Simulation summary

HSE06 gives Er3Al5O12 [Ia-3d] an E_f of -3.4 eV per atom.
r2SCAN gives orthorhombic tantalum(V) nitride an E_f of -1.3 eV per atom. Experiment gives it a formation enthalpy of -849.8 kJ/mol (powder, high-temperature oxide melt drop solution calorimetry).
B3LYP gives rocksalt europium monoxide an E_f of -2.9 eV per atom. Measurements on it find a formation enthalpy of -587.4 kJ/mol (rock-salt, 298 K).
r2SCAN+D3 gives α-ZrSi [Pnma] an E_f of -1.0 eV per atom. In experiments on ZrSi (Pnma), the formation enthalpy is -37 kcal/mol (FeB type, 298 K).
MACE-MPA-0 (a learned potential that was trained on PBE), at its own relaxed structure and not DFT's predicts that iron trigallide (FeGa3) [P42/mnm, No. 136] has an E_f of -0.2 eV per atom. In experiments on it, the formation enthalpy is -99.2 kJ/mol (powder, 298 K, direct synthesis calorimetry).
PBE gives lithium tungstate (Li2WO4) [R-3, No. 148] an E_f of -2.3 eV per atom. Experiment gives it a formation enthalpy of -1603 kJ/mol.
BLYP predicts that zincblende gallium arsenide [F-43m, No. 216] has an E_f of -0.4 eV per atom. Experiment gives it a formation enthalpy of -71 kJ/mol (298 K).
PBEsol predicts that rock-salt HfN [Fm-3m] has an E_f of -1.9 eV per atom. Experimentally, it has a formation enthalpy of -88.2 kcal/mol, or -1.91 eV/atom (B1, 298 K).
HSEsol gives LiNO3 [R-3c] an E_f of -1.0 eV per atom. As measured, LiNO3 (R-3c) has a formation enthalpy of -482.9 kJ/mol (298.15 K, National Bureau of Standards evaluation of thermochemical measurements).
vdW-DF-cx predicts that half-Heusler yttrium platinum antimonide has an E_f of -1.2 eV per atom.
vdW-DF3-opt2 predicts that potassium ferrite (KFeO2) [Pbca, No. 61] has an E_f of -1.7 eV per atom. In the lab, it shows a formation enthalpy of -691 kJ/mol, or -1.79 eV/atom (298 K, thermochemical tables).
BLYP gives PbFeO4B [Pnma, No. 62] an E_f of -1.8 eV per atom.
r2SCAN+D3 predicts that tetrahedrite Cu12Sb4S13 has an E_f of -0.3 eV per atom. In the lab, it shows a formation enthalpy of -929.8 kJ/mol (powder, 298 K, EMF with a Cu+ solid electrolyte).
r2SCAN+rVV10 gives SnGa2GeS6 [Fdd2, No. 43] an E_f of -0.6 eV per atom.
r2SCAN gives In4Se3 [Pnnm] an E_f of -0.6 eV per atom.
r2SCAN, corrected for spin-orbit coupling predicts that Cu6Sn5 [C2/c] has an E_f of 0.0 eV per atom. Experimentally, Cu6Sn5 (C2/c) has a formation enthalpy of -77.4 kJ/mol (η', 298 K).